First-principles data

Experimentally, Na2O (Fm-3m) has a formation enthalpy of -99.4 kcal/mol (anti-fluorite, 298 K). RPA predicts that antifluorite Na2O (on the r2SCAN structure) has an E_f of -1.43 eV per atom.
Experimentally, VIr (Cmmm) has a volume of 13.67 Å³/atom (diffraction). optB86b-vdW gives α-VIr [No. 65] a mean atomic volume of 13.6 Å³/atom.